Calculated properties

formula & space group & case & method & remark & result & measured \\
\hline
MgCd3HgTe5 & Imm2 & (100) surface, 7.0 Å film & PBE & - & ionization potential 5.20 eV & - \\
cubic Mo₄TaSc & F4̄3m & hafnium on the scandium site, 1 in every 4 substituted & SCAN & doubtful: it includes the strain energy of another functional's geometry & ΔE_sub -0.32 eV & - \\
monoclinic aluminum tantalate(110) & C2/m & 7.2 Å thick & LAK & doubtful: it includes the strain energy of another functional's geometry & surface formation energy 0.91 J/m2 & - \\
B2 PdMn(110) & Pm3̄m & 8.7 Å thick & PBEsol & not the ground state & workfunction 4.61 eV & - \\
tetragonal gold & I4/mmm & neutral interstitial carbon, 27-atom simulation cell, +1.6% equibiaxial strain parallel to (001) & PBEsol & - & displacement d_max of the most displaced host atom 0.131 angstrom & - \\
rhombohedral ordered Al₁.₅In₀.₅S₃ & R3 & - & PBEsol & - & static dielectric constant 16.5 & - \\
hexagonal TaSSe & P6₃mc & - & vdW-DF-C09 & - & DOS within ~0.2 eV of EF 0.781 states/eV per atom & - \\
monoclinic GaAl₂Li₃O₆(010) & C2/m & 8.5 Å thick & HSE06@PBE & - & calculated band gap 5.06 eV & - \\
tetragonal ordered Sc₀.₅In₀.₅N(110) & P4/mmm & 9.1 Å thick & r²SCAN+rVV10 & - & surface formation energy 1.33 J/m2 & - \\
monoclinic NiCoGeSi & P2₁/m & - & SevenNet-0 (machine-learned potential) & - & minimum optical phonon frequency ω_min at the Γ point (imaginary modes negative) 98.05 cm⁻¹ & - \\
tetragonal ZrHfSr₂O₆ & I4/m & - & HSE06@PBE & - & calculated smallest direct gap 5.831 eV & - \\
zincblende indium antimonide & - & - & r²SCAN & doubtful: it includes the strain energy of another functional's geometry & E_f -0.24 eV atom⁻¹ & formation enthalpy -30.5 kJ/mol, or -0.158 eV/atom (zincblende, 300 K) \\
cubic Ni₅Hf & F4̄3m & neutral hafnium on the nickel site (16-fold site), 24 atoms/cell & PBEsol & - & mean outward displacement of first-shell atoms from the defect site 0.031 angstrom; displacement d_max of the most displaced host atom 0.149 angstrom & - \\
MgHfB4 & Pmmm & - & r²SCAN & - & a-axis lattice constant 3.119 angstrom; unit-cell parameter b 3.477 angstrom; c lattice constant 5.367 angstrom & - \\
orthorhombic Al₆TaTi & Cmmm & neutral aluminum on the titanium site, 32 atoms/cell & PBEsol & - & DOS within ~0.4 eV of EF 0.324 states/eV per atom & - \\
Zr2Ta5C7 & P-1 & V substituting for Ta (site 1 of 3), 1 in 10 & r²SCAN & - & ΔE_sub 0.86 eV & - \\
Mo2SSe3 & Cm & sheet, 1 layer & HSE06@PBE & - & calculated smallest direct gap 2.073 eV & - \\
MgZn3Si4O12 & C2 & - & rigid-ion Morse (force field) & - & cell volume per atom 11.1 Å3/atom & - \\
rutile-type silica & - & nitrogen on the oxygen site, 1 in every 16 substituted & r²SCAN & - & a-axis lattice constant 4.194 angstrom; c lattice constant 2.683 angstrom; mean dopant-site bond length (CN = 3) 1.808 angstrom; atomic volume change ΔΩ/Ω0 0.907 % & - \\
orthorhombic In₂Au₂CuAg₃ & Pmm2 & - & PW91 & doubtful: it includes the strain energy of another functional's geometry & E_f 0.05 eV atom⁻¹ & - \\
TaReS2Te2 & Imm2 & neutral S vacancy (next to 2 Re and 1 Ta), 24-atom cell & PBE & - & DOS within ~0.4 eV of EF 0.556 states/eV per atom & - \\
orthorhombic antimony selenide & Pnma & sheet, layer count 1 & HSE06 & - & ionization potential 5.56 eV & Sb2Se3 (orthorhombic, Pbnm setting, Pnma): ionisation energy 5.13 eV ((100) face, XPS valence band edge and secondary electron cut-off) \\
orthorhombic indium(I) iodide & Cmcm & - & HSE06@PBE & - & calculated band gap 1.66 eV & - \\
1T-platinum ditelluride & - & - & PBE & - & E_f -0.34 eV atom⁻¹ & formation enthalpy -81 kJ/mol (powder, 298.15 K, calorimetry) \\